Task: estimate the GAM result for Ca_Fe⁰ in CaFeO2Cl [C2/m, monoclinic] (30-atom supercell, referenced to the pure elements) (remark: not the ground state; doubtful: it includes the strain energy of another functional's geometry).
Answer: formation enthalpy -1.77 eV

Task: estimate the LAK result for a neutral Ta vacancy in TiTa2Mo3 [P4/mmm] (24-atom cell).
Answer: average DOS within approximately ±0.4 eV of the Fermi level 1.104 states/eV per atom

Task: estimate the PBEsol result for Ca_i⁰ in Ca3Ag2Al9 [C2/m, monoclinic] (28-atom supercell, referenced to the pure elements).
Answer: formation enthalpy 1.95 eV

Task: estimate the r²SCAN+D3(BJ)-ATM result for Cd substituting for Ga in beta-GaS [P63/mmc] (1 in 16) (remark: doubtful: the moment doesn't fit the electron count, so bands are partly filled on this k-mesh).
Answer: total spin magnetic moment of the cell 0.767 Bohr magnetons and maximum site-projected spin moment 0.077 Bohr magnetons

Task: estimate the r2SCAN result for the (010) surface of Cs2BaSn2S4 [C2/m] (8.3 Å film).
Answer: ionization potential 3.54 eV

Q: What does PBEsol+DMFT give for Rh3NiPt3 [Cmcm, orthorhombic]?
A: The computed band-gap energy is 0.00 eV.

Task: estimate the PET-OMat-S (machine-learned potential) result for V_Mg⁰ (next to 1 Bi, 10 Mg and 1 Nb) in Mg14NbBi [P-6m2, hexagonal] (48-atom supercell, referenced to the pure elements).
Answer: formation enthalpy 0.99 eV

Q: What does PBEsol give for the (1 1 0) Pb3SnS2Se2 surface [P4/mmm, tetragonal] (14.9 Å thin film)?
A: The ionization potential is 4.04 eV.

Task: estimate the r²SCAN+rVV10 result for Mo3RuCo2Si3 [P3m1, trigonal] (remark: doubtful: it includes the strain energy of another functional's geometry).
Answer: ΔH_f -0.04 eV per atom

Q: What does r2SCAN give for MgSc3In2 [P4/mmm]?
A: The ΔH_f is -0.41 eV per atom.

Q: What does HSE06 give for Mn_Ta in Ta2AlC MAX phase [P63/mmc, hexagonal] (1 in every 16 substituted)?
A: The average DOS within approximately ±0.4 eV of the Fermi level is 0.246 states/eV per atom, the spin polarization near E_F is 3.94 %, the total spin magnetic moment of the cell is 3.827 Bohr magnetons and the maximum site-projected spin moment is 3.802 Bohr magnetons.

Task: estimate the r²SCAN+D3(BJ) result for TiS3 [Cmcm, orthorhombic].
Answer: computed direct band gap 0.408 eV
As measured, TiS3 (P21/m) has a band gap of 1.0 eV.

Q: What does PET-MAD-S 1.6 (machine-learned potential) give for Si substituting for V (12-fold site) in V5Se4 [I4/m] (1 in 15)?
A: The substitution energy E_sub is 0.65 eV.

Q: What does MACE-MPA-0 (machine-learned potential) give for Mg4Pt2GaSi [P-6m2]?
A: The lowest optical phonon frequency at Γ (imaginary shown as negative) is 69.61 1/cm.

Q: What does r2SCAN give for the (11-20) Ru2CoNi surface [R-3m, rhombohedral] (3.9 Å thin film)?
A: The net magnetic moment μ is 1.13 μB/atom.

Q: What does PBEsol give for the (10-10) surface of Rb2LiCrI6 [P-3m1] (20.5 Å film)?
A: The electron affinity χ is 4.01 eV.

Q: What does PBEsol give for Ti5In4Ga [P4/mmm, tetragonal]?
A: The average DOS within approximately ±0.2 eV of the Fermi level is 0.822 states/eV per atom, the Hill shear modulus is 63.65 GPa, the Young's modulus E in the Hill approximation is 160.7 GPa, the elastic tensor component C11 is 199.9 GPa, the elastic tensor component C12 is 56.84 GPa and the elastic tensor component C13 is 84.12 GPa.

Q: What does r²SCAN+rVV10 give for Ag2In2STe3 [C2, monoclinic]?
A: The computed largest gap near E_F is 0.604 eV and the computed ε(lowest unoccupied) − ε(highest occupied) is 0.604 eV.

Q: What does r2SCAN give for NaAl11N12 [P1] (close pair) (remark: doubtful: the cell, or its vacuum, may be too small for this result)?
A: The E_int of the pair (< 0 for attraction) is -0.496 eV.

Task: estimate the rMS-RPBEl result for the (1 0 1) Nb4CoAs surface [P4/mcc, tetragonal] (7.8 Å thin film) (remark: doubtful: it includes the strain energy of another functional's geometry).
Answer: E_surf 2.18 J m-2

Task: estimate the PBEsol result for Va_Si⁰ (next to 8 Mo, 1 Nb and 1 V) in NbVMo8Si6 [C2, monoclinic] (32 atoms per supercell).
Answer: average DOS within approximately ±0.4 eV of the Fermi level 0.660 states/eV per atom

Task: estimate the PBEsol result for a slab cut parallel to the (101) plane of EuAgSeF (≈11-Å-thick layer).
Answer: net magnetic moment μ 1.74 μB/atom

Task: estimate the LDA result for the (1 0 0) Ti5InBi2 surface [I4/mcm, tetragonal] (10.6 Å thin film).
Answer: workfunction 4.28 eV

Task: estimate the PBEsol result for BaSnRhGe2 [Fmm2].
Answer: V/N 22.4 Å3/atom